DFT results

crystal  symmetry  system  functional  remark  result  lab value
Ca1 O6 Sn1 Sr1 Ti1  #25  -  rigid-ion Morse (force field)  doubtful; without LO-TO splitting  highest Γ-point phonon frequency 824 cm^-1  -
Al6 Mo1 Ti1  #123  -1.2% isotropic strain within the (001) plane  PET-OMAD-S (machine-learned potential)  -  strain-induced change in total energy 4.123 meV atom⁻¹; average of the two in-plane principal stresses (tension taken as positive) -3.629 GPa  -
BeO  P42/mnm  +1% biaxial strain in the (001) plane  PBEsol  -  volume per atom 7.3 Å^3/atom  unstrained BeO (P42/mnm): volume = 6.97 Å³/atom (diffraction)
Hg1 Mg5  #10  -  PET-OMat-S (machine-learned potential)  -  modulus of rigidity (Hill average) 15.44 GPa; isotropic Young's modulus in the Voigt–Reuss–Hill (VRH) scheme 40.61 GPa  -
Ba2 Nb1 O6 Sn1  #123  -  SevenNet-l3i5 (machine-learned potential)  -  modulus of rigidity (Hill average) 78.67 GPa; isotropic Young's modulus in the Voigt–Reuss–Hill (VRH) scheme 197.2 GPa; single-crystal elastic constant C11 260.6 GPa; single-crystal elastic constant C12 62.99 GPa; single-crystal elastic constant C13 77.76 GPa; single-crystal elastic constant C33 242.5 GPa  -
B6 Ca1  #221  -  r²SCAN  -  longitudinal wave velocity of the polycrystalline aggregate 10.62 km s⁻¹; transverse wave speed c_T in a polycrystalline solid 6.128 km s⁻¹; θ_D^el 935.9 K  Debye temperature = 700 K (diffraction, x-ray)
BN  P-6m2  -1% uniaxial strain along [11-20]  GFN1-xTB (tight binding)  without LO-TO splitting  highest Γ-point phonon frequency 1283 cm^-1  unstrained BN (hexagonal, AA' stacking, P63/mmc): highest zone-centre phonon = 1366 cm⁻¹ (Raman spectroscopy)
Al1 C2 Sc1 Zn1  #115  under 1.5 GPa  PBE0  -  theoretical band gap 2.17 eV  -
Cl4 Hf1  #13  [010], [001] shear strain component = +2.25%  HSE06@PBE  -  theoretical E_g (direct) 5.412 eV  -
Bi2 Ni1  #12  -  PBE  -  cell length a 13.07 Å; unit-cell parameter b 4.104 Å; lattice parameter c 5.558 Å; mass density 10.81 g/cm^3; average distance from each atom to its closest neighbor 2.715 Å; β angle of the conventional unit cell 100.7 deg  -
Nb1 Ru1 S4  #14  under 5 GPa  LDA  -  average DOS within approximately ±0.4 eV of the Fermi level 0.567 states/eV per atom  -
Ag1 Al2 Cu1  #8  -  SevenNet-0 (machine-learned potential)  -  heat of formation -0.12 eV/atom  -
Ba2Bi2O5  P21/c  -2.4% biaxial strain in the (001) plane  PBE  -  volume per atom 19.2 Å^3/atom  -
Si4 Ti1 Zr1  #22  +2.4% axial strain in the [100] direction  PBE  -  average DOS within approximately ±0.2 eV of the Fermi level 0.355 states/eV per atom; strain-induced change in total energy 7.068 meV atom⁻¹; applied uniaxial stress (σ > 0 for tension) 6.075 GPa  -
Fe1 Pd1  #166  -  EAM (force field)  -  bulk elastic modulus 172 GPa  -
Ga2 O7 P1 Sc1  #8  +1.5% axial strain in the [010] direction  PBE  -  CBM effective mass 0.47 m₀  -
Ba2TiPbO6  Fm-3m  -  r²SCAN  -  CBM effective mass 0.37 m₀  -
Ru2 S7 Sr3  #12  -  optB88-vdW  doubtful: it includes the strain energy of another functional's geometry  heat of formation -1.31 eV/atom  -
PbSi2Ge3  I-4m2  on the lattice of SnSi2Ge3  PBE  doubtful  average DOS within approximately ±0.2 eV of the Fermi level 0.050 states/eV per atom  -
Re1 Ta2 W3  #35  -  MACE-MPA-0 (machine-learned potential)  without LO-TO splitting  highest Γ-point phonon frequency 184 cm^-1  -
Se1 Sn3 Te2  #12  -1.6% axial strain in the [010] direction  HSE06  -  theoretical band gap 0.00 eV  -
Cu3 Ni1 O3  #167  -  PBE+U  -  largest local spin magnetic moment μ_spin 1.680 μB  -
SnF2Br2  Cmmm  +1.2% biaxial strain in the (010) plane  rVV10  -  CBM effective mass 0.33 m₀  -
Ge2 Si1 Sn1  #186  +0.8% isotropic strain within the (0001) plane  PBEsol  -  average DOS within approximately ±0.2 eV of the Fermi level 0.042 states/eV per atom; strain-induced change in total energy 1.343 meV atom⁻¹; average of the two in-plane principal stresses (tension taken as positive) 1.155 GPa  -